[DFT-r2SCAN] ordered Hf₀.₅Zr₀.₅O₂ (space group P4̄m2), under biaxial strain of +2.4% in the (001) plane, other dimensions fixed (remark: doubtful): hole effective mass m_h* harmonically averaged over directions = 1.395 m₀
[r²SCAN+D3(BJ)] N₃Cl (space group Cmc2₁), under an applied pressure of 4 GPa: m_e* = 1.13 m₀
[DFT-PBEsol] MgY2SiN4 (space group I-42m): frequency of the lowest Γ-point optical mode (negative values denote imaginary frequencies) = 166.7 cm^-1, mean electronic dielectric constant ε_∞ = 6.215, long-wavelength refractive index n_∞ averaged over polarisation directions = 2.493, birefringence (n_e − n_o) = 0.073
[DFT (LDA)] CdO (space group Fm-3m), +2.25% uniaxial strain along [001], other dimensions held: frequency of the lowest Γ-point optical mode (negative values denote imaginary frequencies) = 204.9 cm^-1
[DFT-HSE06] Al₂OTe₂ (space group Imm2): theoretical E_gap = 3.25 eV
[DFT-r2SCAN] Ba₃Tl₂P₄ (space group C2/c): m_e* = 0.34 m₀
[AM05] Ba₄SrPbN₂Bi₂ (space group Cmmm): volume = 31.2 Å3/atom
[SevenNet-l3i5 (machine-learned potential)] anatase-type SnO₂ (space group I4₁/amd): formation energy per atom = -1.58 eV per atom [observed: SnO2 (cassiterite, P42/mnm): formation enthalpy = -581 kJ/mol (298 K)]
[BLYP] Sc5Ni (space group C2/m): D(E) averaged from about 0.2 eV below to about 0.2 eV above E_F = 1.421 states/eV per atom
[PBEsol+DMFT] Ta₂RuPt (space group Cmmm), under uniaxial strain of +1.6% in the [001] direction: theoretical E_gap = 0.00 eV
[DFT-PBEsol] NiRuCu₃ (space group Imm2), +3.38% shear deformation between [010] and [100]: D(E) averaged from about 0.2 eV below to about 0.2 eV above E_F = 0.922 states/eV per atom, E_strain = 5.356 meV per atom, τ_shear = 4.359 GPa
[DFT (LDA)] Cs4RbKAs2 (space group P-6m2) (remark: doubtful: the gap is so narrow that the bands may be crossed or inverted): theoretical min. direct gap = 0.362 eV
[DFT-PBEsol] Ag₄Ga₃ (space group I4mm) (remark: doubtful): D(E) averaged from about 0.2 eV below to about 0.2 eV above E_F = 0.384 states/eV per atom
[PET-MAD-S 1.6 (machine-learned potential)] Ag2SnP2 (space group P-3m1): frequency of the lowest Γ-point optical mode (negative values denote imaginary frequencies) = 78.72 cm^-1
[DFT-PBEsol] VFePd₄ (space group Cmmm) (remark: doubtful): bulk elastic modulus = 196 GPa
[DFT-r2SCAN] ordered ScTe₀.₇₅Se₀.₂₅ (space group Cmmm), under uniaxial strain of +2.4% in the [100] direction: volume = 24.5 Å3/atom
[DFT (LDA)] Y2Zn2In (space group P4/mbm) (remark: doubtful: it includes the strain energy of another functional's geometry): formation energy per atom = -0.47 eV per atom
[DFT-PBEsol] Hf₂CoSi₂ (space group C2/m), under biaxial strain of +3% in the (001) plane, other dimensions fixed: theoretical E_gap = 0.00 eV
[DFT-HSE06] Mn₂GeI₆ (space group P3̄1m): max. atomic spin moment m_s = 4.534 Bohr magnetons
[PET-OMat-S+D3(BJ) (machine-learned potential)] Se₃S₂ (space group Cc): volume = 31.0 Å3/atom
[DFT-HSE06] CrFe2Ni9 (space group P4/mmm): formation energy per atom = -0.17 eV per atom
[DFT-r2SCAN] Cr8Co (space group I4/mmm), +1.5% biaxial strain in the (001) plane (remark: doubtful): net magnetization = 0.38 Bohr magnetons per atom
[DFT-PBEsol] Fe₄Pd₃ (space group I4/mmm): volume = 13.0 Å3/atom
[DFT-PBEsol] LiAgSr₂Te₂F₂ (space group P4̄m2): hole effective mass m_h* harmonically averaged over directions = 0.458 m₀, shear modulus (VRH average) = 24.54 GPa, isotropic Young's modulus in the Voigt–Reuss–Hill (VRH) scheme = 63.03 GPa, c11 = 91.97 GPa, c12 = 26.62 GPa
[v2-sregTM] HfZrTaS₆ (space group P3m1), lattice fixed to that of HfZrTaSe₆: D(E) averaged from about 0.2 eV below to about 0.2 eV above E_F = 0.327 states/eV per atom
[DFT-PBEsol] Ti₂VTe₄ (space group P1̄), under biaxial strain of +2.4% in the (001) plane, other dimensions fixed: theoretical E_gap = 0.00 eV
[mBEEF] Ca₂TaO₃ (space group Immm), under an applied pressure of 8 GPa: D(E) averaged from about 0.2 eV below to about 0.2 eV above E_F = 0.382 states/eV per atom
[DFT-r2SCAN] CoS (space group P42/mmc): volume = 14.7 Å3/atom [observed: CoS (P63/mmc): volume = 12.66 Å³/atom (diffraction)]
[SevenNet-0 (machine-learned potential)] Mn₄FeNi₃ (space group Pmmm): formation energy per atom = -0.02 eV per atom
[DFT-r2SCAN] B₂Se₃ (space group P3₁21): hole effective mass m_h* harmonically averaged over directions = 2.002 m₀
[DFT-r2SCAN] WO3 (space group P-421m), -1.6% uniaxial strain along [001] (remark: doubtful): hole effective mass m_h* harmonically averaged over directions = 1.713 m₀
[rev-vdW-DF2] CaO4 (space group P2/m): theoretical E_gap = 0.00 eV